Simulation summary

Compound	Space group	Theory	Average volume per atom [A^3/atom]	measured
orthorhombic PuNiSrS3	#63	r2SCAN meta-GGA	22	-
rhombohedral hafnium ditelluride	#166	r2SCAN+rVV10	32	-
orthorhombic La2Ca3Si4	#62	r2SCAN meta-GGA	26	-
monoclinic DyNd2Cs3O6	#12	r2SCAN meta-GGA	20	-
orthorhombic Pd5SrSb2	#71	r2SCAN meta-GGA	20	-
C10H12O14Y2	P-1	r2SCAN+rVV10	10	volume = 9.95 Å³/atom (295 K, diffraction)
trigonal ScYS	#156	r2SCAN meta-GGA	23	-
SrPd9Ga3	C2/m	r2SCAN meta-GGA	16	-
orthorhombic Zn3Ag13	#38	r2SCAN meta-GGA	17	-
orthorhombic Ga2Au10Ca	#69	r2SCAN meta-GGA	19	-
Ca2Ga2Ge	C2/m	r2SCAN meta-GGA	23	-
orthorhombic Rb3BrCl6	#55	r2SCAN+rVV10	31	-
D03-ordered triiron aluminide	-	r2SCAN meta-GGA	12	-
rhombohedral PbTa3P6O24	#146	r2SCAN meta-GGA	14	-
tetragonal AgBaSb2	#129	r2SCAN+rVV10	30	-
tetragonal GaIrRhNb	#119	r2SCAN meta-GGA	15	-
tetragonal WFe3Sr4O12	#123	r2SCAN+U	12	-
Nb5Ru6Zn	Cmmm	r2SCAN meta-GGA	15	-
monoclinic InSc2Si	#11	r2SCAN meta-GGA	21	-
Ca2LaPaS6	R3	r2SCAN+rVV10	27	-
monoclinic Cr2Zn2O7	#15	r2SCAN+U	13	-
tetragonal RuNiBaGe2	#119	r2SCAN meta-GGA	21	-
Sr3Pd6As4P2	Immm	r2SCAN meta-GGA	19	-
orthorhombic CsV2O13I3	#46	r2SCAN meta-GGA	16	-
tetragonal Mo4GdC4	#87	r2SCAN meta-GGA	13	-
rhombohedral Ce3Na5Te8	#166	r2SCAN+rVV10	32	-
orthorhombic RhY3Si3	#62	r2SCAN meta-GGA	20	-
Mg4CuIn3	P4/mmm	r2SCAN meta-GGA	21	-
triclinic CuAsO2	#2	r2SCAN+rVV10	14	-
Y2Al3Sn	Pmm2	r2SCAN meta-GGA	23	-
monoclinic ZnAuPtBa2	#11	r2SCAN meta-GGA	30	-
hexagonal K3Ge2Nb3O13	#189	r2SCAN meta-GGA	14	volume = 14.14 Å³/atom (diffraction)